DFT results

- GeTe2 [P-3m1], on the lattice of SiTe2: SCAN+rVV10 density of states within about 0.2 eV of the Fermi energy 0.685 states/eV per atom, average v$_{F}$ 5.991 10⁵ m/s
- HfAu$_{2}$ [P6/mmm]: DFT-LDA density of states within about 0.2 eV of the Fermi energy 0.475 states/eV per atom, average v$_{F}$ 6.200 10⁵ m/s
- WTiSi2C4 [P3m1]: DFT (r2SCAN) (remark: doubtful: the average over energy may be far from the value at the Fermi level itself, and can even change the other way) density of states within about 0.2 eV of the Fermi energy 0.283 states/eV per atom
- beta-gold monoselenide, +1% strain applied along the [001] axis: r2SCAN-L density of states within about 0.2 eV of the Fermi energy 0.062 states/eV per atom
- CuAs [P$\bar{3}$m1]: hybrid DFT (HSE06) density of states within about 0.2 eV of the Fermi energy 0.315 states/eV per atom, average v$_{F}$ 8.931 10⁵ m/s
- fcc gold, -1.5% strain applied along the [001] axis: DFT (PBEsol) density of states within about 0.2 eV of the Fermi energy 0.284 states/eV per atom, average v$_{F}$ 13.38 10⁵ m/s, Drude plasma energy ħω_p averaged over directions 8.919 eV, ω$_{p}$ (basal plane) 8.934 eV, Drude plasma frequency for light polarized along c 8.890 eV, direction-averaged ρλ 8.375 10⁻¹⁶ Ω m²; vs observed: unstrained Au (Fm-3m): plasma energy = 9.02 eV (Drude fit to measurements, epsilon infinity taken as 1), plasma energy = 9.06 eV (Drude fit to measured dielectric function), plasma energy = 8.9 eV (Drude fit with constant interband permittivity)
- Pd$_{5}$InP [P4/mmm]: DFT-LDA density of states within about 0.2 eV of the Fermi energy 0.153 states/eV per atom
- hexagonal Mn$_{3}$Ge [P6$_{3}$/mmc], +1.6% biaxial strain parallel to (0001): DFT (r2SCAN) density of states within about 0.2 eV of the Fermi energy 0.746 states/eV per atom, DOS spin polarization near E$_{F}$ -37.34 %, maximum local spin moment 3.679 μ_B, strain energy 3.107 meV/atom, mean biaxial stress (tension positive) 1.897 GPa; vs observed: unstrained Mn3Ge (hexagonal, breathing kagome, P63/mmc): ordered moment = 2.2 μB (for Mn, 10 K, polarized neutron diffraction)
- OsPdAs [F$\bar{4}$3m]: DFT (r2SCAN) density of states within about 0.2 eV of the Fermi energy 0.404 states/eV per atom, average v$_{F}$ 7.673 10⁵ m/s
- BaRhGe$_{3}$ [I4mm]: MS-B86bl density of states within about 0.2 eV of the Fermi energy 0.377 states/eV per atom
- Zr2SSeTe2 [Imm2]: DFT-LDA density of states within about 0.2 eV of the Fermi energy 0.228 states/eV per atom
- NbZrTa$_{2}$Si$_{2}$ [Fmm2], at the lattice parameters of HfZrTa$_{2}$Si$_{2}$: DFT (PBEsol) density of states within about 0.2 eV of the Fermi energy 0.643 states/eV per atom, Drude plasma energy ħω_p averaged over directions 3.865 eV, direction-averaged ρλ 13.36 10⁻¹⁶ Ω m²
- TiV$_{2}$SiC$_{4}$ [P3m1]: rSCAN density of states within about 0.2 eV of the Fermi energy 0.466 states/eV per atom
- Zn$_{3}$AgCu$_{2}$ [P4/mmm]: hybrid DFT (HSE06) (remark: doubtful: it relaxed to a cell whose proportions differ from the given one's by over 8%) density of states within about 0.2 eV of the Fermi energy 0.224 states/eV per atom
- VTiCN [R3m]: DFT-LDA density of states within about 0.2 eV of the Fermi energy 0.395 states/eV per atom, average v$_{F}$ 4.525 10⁵ m/s
- InB$_{4}$N$_{3}$P$_{2}$ [Cm]: hybrid DFT (HSE06) density of states within about 0.2 eV of the Fermi energy 0.102 states/eV per atom
- MgNiPtZn [F$\bar{4}$3m]: hybrid DFT (HSE06) (remark: doubtful: the cells may be in different spin or electronic states, so their differences needn't come from the stated change) density of states within about 0.2 eV of the Fermi energy 0.375 states/eV per atom, average v$_{F}$ 6.752 10⁵ m/s
- Pt2AuAg3 [P4/mmm], at 3 GPa: DFT-LDA density of states within about 0.2 eV of the Fermi energy 0.455 states/eV per atom
- Pt2CdAl [P4/mmm], on the lattice of Pt2CdZn: PBEsol+SOC density of states within about 0.2 eV of the Fermi energy 0.312 states/eV per atom, average v$_{F}$ 6.823 10⁵ m/s
- TaW$_{2}$Ti$_{2}$ [I4/mmm], at the lattice parameters of TaW$_{2}$Mo$_{2}$: DFT (PBEsol) density of states within about 0.2 eV of the Fermi energy 1.295 states/eV per atom, Drude plasma energy ħω_p averaged over directions 5.783 eV, ω$_{p}$ (basal plane) 6.377 eV, Drude plasma frequency for light polarized along c 4.360 eV, direction-averaged ρλ 6.241 10⁻¹⁶ Ω m², ρλ figure of merit for basal-plane transport 5.120 10⁻¹⁶ Ω m²
- Pd$_{5}$InSb [P4/mmm]: WC density of states within about 0.2 eV of the Fermi energy 0.198 states/eV per atom
- ordered ZnTe$_{0.25}$Se$_{0.75}$ [Pm$\bar{3}$m]: DFT (PBEsol) density of states within about 0.2 eV of the Fermi energy 0.379 states/eV per atom, arithmetic mean of the Voigt and Reuss shear moduli 34.93 GPa, E$_{Hill}$ 91.10 GPa, second-order elastic constant C$_{11}$ 133.7 GPa, second-order elastic constant C$_{12}$ 49.37 GPa, second-order elastic constant C$_{44}$ 30.79 GPa
- rock-salt cadmium oxide: optB88-vdW density of states within about 0.2 eV of the Fermi energy 0.254 states/eV per atom, average v$_{F}$ 2.200 10⁵ m/s
- Y$_{3}$GeS$_{2}$ [P$\bar{3}$m1]: DFT (PBEsol) density of states within about 0.2 eV of the Fermi energy 0.362 states/eV per atom, Drude plasma energy ħω_p averaged over directions 3.741 eV, ω$_{p}$ (basal plane) 3.826 eV, Drude plasma frequency for light polarized along c 3.566 eV, direction-averaged ρλ 20.84 10⁻¹⁶ Ω m², ρλ figure of merit for basal-plane transport 20.00 10⁻¹⁶ Ω m²